Calculated properties

## trigonal InGa3Se4 (#156), -1.5% biaxial strain in the (0001) plane
PBE+D3(BJ) results
a: 3.775 Å
c-axis lattice parameter: 16.21 Å
ρ_calc: 5.311 g cm⁻³
mean NN distance: 2.502 Å
shortest Ga nearest-neighbour distance: 2.444 Å
distance from Ga to its farthest first-shell neighbor: 2.616 Å

## tetragonal TiSnS4 (#82), +1.5% uniaxial strain along [001]
DFT-LDA results
a: 5.237 Å
c-axis lattice parameter: 10.34 Å
ρ_calc: 3.453 g cm⁻³
mean NN distance: 2.273 Å
shortest S nearest-neighbour distance: 2.247 Å
distance from S to its farthest first-shell neighbor: 2.404 Å

## orthorhombic TiSO5 (#62), at 1.5 GPa
GGA-PBEsol results
a: 11.07 Å
b-axis length: 5.226 Å
c-axis lattice parameter: 6.550 Å
ρ_calc: 2.802 g cm⁻³
mean NN distance: 1.558 Å
shortest Ti nearest-neighbour distance: 1.780 Å
measured: TiSO5 (orthorhombic, Pmn21) at ambient pressure: density 2.96 g/cm³; TiSO5 (Pnma): a = 10.953, b = 5.152, c = 6.426 Å (298 K, diffraction, on the paper's own axes)

## trigonal TiSi3C4 (#156), -1.5% uniaxial strain along [11-20]
DFT-LDA results
a: 3.116 Å
c-axis lattice parameter: 10.28 Å
ρ_calc: 3.493 g cm⁻³
mean NN distance: 1.884 Å
shortest C nearest-neighbour distance: 1.855 Å
distance from C to its farthest first-shell neighbor: 2.059 Å

## orthorhombic La2YAl3O9 (#65), +2.4% biaxial strain in the (001) plane
GGA-PBEsol results
a: 5.420 Å
b-axis length: 16.24 Å
c-axis lattice parameter: 3.681 Å
ρ_calc: 6.064 g cm⁻³
mean NN distance: 2.033 Å
shortest Al nearest-neighbour distance: 1.840 Å

## Sn2Ge2Se3Te (P4/mmm), at 1 GPa
r²SCAN results
a: 5.877 Å
c-axis lattice parameter: 5.935 Å
ρ_calc: 6.052 g cm⁻³
mean NN distance: 2.939 Å
shortest Se nearest-neighbour distance: 2.939 Å
distance from Se to its farthest first-shell neighbor: 2.968 Å

## trigonal NbHfS3Te (#156), at 0.5 GPa
r2SCAN+D3(BJ) results
a: 3.555 Å
c-axis lattice parameter: 12.30 Å
ρ_calc: 6.107 g cm⁻³
mean NN distance: 2.557 Å
⟨d_NN⟩ (Nb site, 6-fold coordination): 2.509 Å

## Bi2SeTe2, sheet
GGA-PBE results
a: 4.350 Å
mean NN distance: 3.045 Å
height difference Δz between the highest and lowest atoms: 7.437 Å

## trigonal BaMg2P2 (#164)
GGA-PBEsol results
a: 4.342 Å
c-axis lattice parameter: 7.501 Å
ρ_calc: 3.362 g cm⁻³
mean NN distance: 2.745 Å
shortest Ba nearest-neighbour distance: 3.239 Å
distance from Ba to its farthest first-shell neighbor: 3.239 Å
measured: a = 4.367 Å (powder, Guinier X-ray diffraction)

## rhombohedral nickel monoaluminide (#166), -0.8% biaxial strain in the (0001) plane
GGA-PBE results
a: 2.709 Å
c-axis lattice parameter: 11.76 Å
ρ_calc: 5.712 g cm⁻³
mean NN distance: 2.507 Å
shortest Al nearest-neighbour distance: 2.507 Å
distance from Al to its farthest first-shell neighbor: 2.709 Å
measured: unstrained NiAl (Pm-3m): density 5.86 g/cm³

## rhombohedral ReSSe (#160)
PBE+D3(BJ) results
a: 3.131 Å
c-axis lattice parameter: 18.92 Å
ρ_calc: 9.220 g cm⁻³
mean NN distance: 2.435 Å

## rhombohedral Na3H6TaO7 (#146)
GGA-PBE results
a: 8.750 Å
c-axis lattice parameter: 7.941 Å
ρ_calc: 3.482 g cm⁻³
mean NN distance: 1.469 Å
shortest Na nearest-neighbour distance: 2.360 Å
distance from Na to its farthest first-shell neighbor: 2.534 Å

## MgZn4CdO6 (P3m1)
GGA-PBE results
a: 3.329 Å
c-axis lattice parameter: 16.24 Å
ρ_calc: 5.265 g cm⁻³
mean NN distance: 2.009 Å

## HgZnSeTe (P2), +3% biaxial strain in the (001) plane
GGA-PBEsol results
a: 7.544 Å
b-axis length: 4.411 Å
c-axis lattice parameter: 9.328 Å
ρ_calc: 7.584 g cm⁻³
mean NN distance: 2.562 Å
shortest Zn nearest-neighbour distance: 2.422 Å

## Ga2TeSe (P-3m1), -1.2% uniaxial strain along [0001]
PBE+D3(BJ) results
a: 3.939 Å
c-axis lattice parameter: 16.07 Å
ρ_calc: 5.323 g cm⁻³
mean NN distance: 2.514 Å
shortest Se nearest-neighbour distance: 2.527 Å
distance from Se to its farthest first-shell neighbor: 2.527 Å

## wurtzite beryllium oxide, -1% biaxial strain in the (0001) plane
GGA-PBEsol results
a: 2.669 Å
c-axis lattice parameter: 4.394 Å
ρ_calc: 3.064 g cm⁻³
mean NN distance: 1.634 Å
shortest Be nearest-neighbour distance: 1.634 Å
distance from Be to its farthest first-shell neighbor: 1.653 Å
measured: unstrained BeO (wurtzite, P63mc): a = 2.7, c = 4.38 Å, density 3.025 g/cm³ (single crystal)